{"formula": "HfGe2SiO8", "sg": "P2/m, No. 10", "xc": "DFT-PBEsol", "conduction-band effective mass [mₑ]": 0.38}
{"formula": "YLuAl2O6", "sg": "P-3m1, No. 164", "xc": "MACE-MPA-0 (machine-learned potential)", "cell volume per atom [A^3/atom]": 12}
{"formula": "Sn3ZnO4", "sg": "Pmm2", "case": "+1% biaxial strain in the (001) plane", "xc": "PBE+D3(BJ)", "unit-cell parameter a [angstrom]": 3.850, "b-axis length [angstrom]": 7.844, "lattice parameter c [angstrom]": 4.663, "ρ [g/cm^3]": 5.725, "mean distance to the closest neighbouring atom [angstrom]": 2.129, "min. O–1NN distance [angstrom]": 2.005}
{"formula": "IrNi3GeSi3", "sg": "Pm", "xc": "LAK", "density of states N(E) averaged over approximately EF ± 0.2 eV [states/eV per atom]": 0.265}
{"formula": "CsMnVF6", "sg": "Imma, No. 74", "xc": "PBE+U", "cell volume per atom [A^3/atom]": 18}
{"formula": "Fe4PtNi5", "sg": "P2/m, No. 10", "case": "biaxially strained by -3% in the (100) plane", "xc": "DFT-PBEsol", "unit-cell parameter a [angstrom]": 6.237, "b-axis length [angstrom]": 2.462, "lattice parameter c [angstrom]": 7.318, "ρ [g/cm^3]": 10.87, "mean distance to the closest neighbouring atom [angstrom]": 2.417, "min. Ni–1NN distance [angstrom]": 2.385}
{"formula": "Sr2HfSnO6", "sg": "P4/m, No. 83", "xc": "DFT-PBE", "harmonic mean of the directional hole effective masses [mₑ]": 1.190}
{"formula": "Sr4Bi3", "sg": "I-43d, No. 220", "case": "strained +1.2% in shear between [110] and [001]", "xc": "DFT-PBE", "E_strained − E_unstrained [meV per atom]": 0.153, "shear stress [GPa]": 0.119}
{"formula": "thallium arsenic selenide", "sg": "R3m, No. 160", "xc": "revPBE", "lowest optical phonon frequency at Γ (imaginary shown as negative) [cm⁻¹]": 24.57}
{"formula": "tin(IV) oxide", "sg": "P6_3/mmc, No. 194", "experiment": "SnO2 (P42/mnm): volume 11.91 Å³/atom (diffraction)", "xc": "revTPSS", "cell volume per atom [A^3/atom]": 29}
{"formula": "NbW2S5Se", "case": "two-dimensional (2D) nanosheet", "xc": "DFT-r2SCAN", "remark": "doubtful", "vacuum work function [eV]": 5.9}
{"formula": "Sn3PtSe8", "sg": "C2/m, No. 12", "case": "biaxially strained by +1% in the (001) plane", "xc": "HSE06@PBE", "theoretical E_gap [eV]": 0.9}
{"formula": "tantalum monophosphide", "sg": "P-6m2, No. 187", "xc": "DFT-PBE", "Fermi-level density of states [states/eV per atom]": 0.141}
{"formula": "PbTi2HfS6", "sg": "P4/mmm", "xc": "DFT-r2SCAN", "density of states N(E) averaged over approximately EF ± 0.2 eV [states/eV per atom]": 0.466}
{"formula": "Ge5Si7", "sg": "P3m1, No. 156", "case": "biaxially strained by -0.5% in the (10-10) plane", "xc": "DFT-PBE", "E_strained − E_unstrained [meV per atom]": 0.624, "average in-plane normal stress (+ tensile, − compressive) [GPa]": -0.934}
{"formula": "BaCaHf2O6", "sg": "P4/mmm", "case": "on the lattice of BaCaTi2O6", "xc": "AM05", "conduction-band effective mass [mₑ]": 0.43}